Calculated properties

In the lab, LiYF4 (I41/a) shows a volume of 11.93 Å³/atom (diffraction). We ran HSE06+D3 on scheelite LiYF4 and found that its cell volume per atom is 11.7 A^3/atom.
Experimentally, Cu12Sb4S13 (I-43m) has a volume of 19.00 Å³/atom (295 K, diffraction). We ran BEEF-vdW on Cu12Sb4S13 tetrahedrite and found that its cell volume per atom is 20.0 A^3/atom.
We ran r2SCAN+D4 on BiMnO3 (space group C2/c) and found that its cell volume per atom is 12.1 A^3/atom.
When Sm2O3 (C2/m) is measured, the volume is 14.97 Å³/atom (diffraction). When Sm2O3 (space group C2/m, #12) is calculated with HSEsol, the cell volume per atom is 14.5 A^3/atom.
We ran PBE0 on wurtzite-derived ZnSiN2 and found that its cell volume per atom is 10.3 A^3/atom.
As measured, BaGa2Si2O8 (C2/c) has a volume of 14.66 Å³/atom (diffraction). When BaGa2Si2O8 (space group C2/c) is calculated with GGA-PBE, the cell volume per atom is 15.3 A^3/atom.
We ran optB88-vdW on Ca10Ge16B6O51 (space group Pba2, #32) and found that its cell volume per atom is 11.5 A^3/atom.
Measurements on AlCl3 (C2/m) find a volume of 22.09 Å³/atom (diffraction). When AlCl3 (space group C2/m) is calculated with revTPSS (remark: it relaxed far from the starting structure), the cell volume per atom is 28.5 A^3/atom.
Measurements on Sr2(VO)3(SeO3)5 (Pnma) find a volume of 14.57 Å³/atom (293 K, diffraction). When Sr2(VO)3(SeO3)5 (space group Pnma, #62) is calculated with HSE06+D3, the cell volume per atom is 14.0 A^3/atom.
When I (Cmce) is measured, the volume is 41.15 Å³/atom (100 K, diffraction). We ran revPBE on orthorhombic I (space group Cmce, #64) (remark: it relaxed far from the starting structure) and found that its cell volume per atom is 76.6 A^3/atom.
Experimentally, PdSe (P42/mbc) has a volume of 19.50 Å³/atom (153 K, diffraction). When PdSe (space group P42/mbc, #135) is calculated with r2SCAN+D3, the cell volume per atom is 19.8 A^3/atom.
Experimentally, VAu2 (Cmcm) has a volume of 15.93 Å³/atom (diffraction). We ran r2SCAN meta-GGA on VAu2 (space group Cmcm, #63) and found that its cell volume per atom is 16.8 A^3/atom.
In the lab, NaNO2 (Imm2) shows a volume of 13.00 Å³/atom (30 K, diffraction). We ran r2SCANh on ferroelectric NaNO2 and found that its cell volume per atom is 12.9 A^3/atom.
Measurements on LaCoGe3 (I4mm) find a volume of 18.67 Å³/atom (diffraction). We ran revPBE on LaCoGe3 (space group I4mm) and found that its cell volume per atom is 19.3 A^3/atom.
When KSbSe2 (P-1) is measured, the volume is 30.48 Å³/atom (diffraction). We ran vdW-DF3-opt2 on KSbSe2 (space group P-1, #2) and found that its cell volume per atom is 30.1 A^3/atom.
Experiment gives TiCr2 (P63/mmc) a volume of 14.05 Å³/atom (diffraction). We ran optB88-vdW on C14 Laves phase TiCr2 and found that its cell volume per atom is 13.3 A^3/atom.
We ran r2SCAN meta-GGA on CsInCl3 (space group I4/m, #87) and found that its cell volume per atom is 32.4 A^3/atom.
In experiments on ZrO2 (Fm-3m), the volume is 11.34 Å³/atom (diffraction). When cubic ZrO2 (space group Fm-3m) is calculated with BEEF-vdW, the cell volume per atom is 11.3 A^3/atom.
In experiments on Y2O3 (Ia-3), the volume is 14.87 Å³/atom (diffraction). When cubic Y2O3 (space group Ia-3, #206) is calculated with GGA-PBEsol, the cell volume per atom is 14.7 A^3/atom.
When Cs2KMnF6 (space group Fm-3m, #225) is calculated with GGA-PBEsol, the cell volume per atom is 18.2 A^3/atom.
When YbCl2 (Pbca) is measured, the volume is 25.61 Å³/atom (diffraction). We ran PBE+D3 on YbCl2 (space group Pbca, #61) and found that its cell volume per atom is 24.5 A^3/atom.
In experiments on LuCo3B2 (P6/mmm), the volume is 10.77 Å³/atom (diffraction). We ran PBE0 on LuCo3B2 (space group P6/mmm, #191) and found that its cell volume per atom is 10.7 A^3/atom.
Experiment gives SrCl2 (Fm-3m) a volume of 28.30 Å³/atom (diffraction). When fluorite-type SrCl2 is calculated with SCAN, the cell volume per atom is 27.9 A^3/atom.
Experiment gives AgTaO3 (R3c) a volume of 12.10 Å³/atom (diffraction). We ran r2SCAN meta-GGA on AgTaO3 (space group R3c, #161) and found that its cell volume per atom is 12.1 A^3/atom.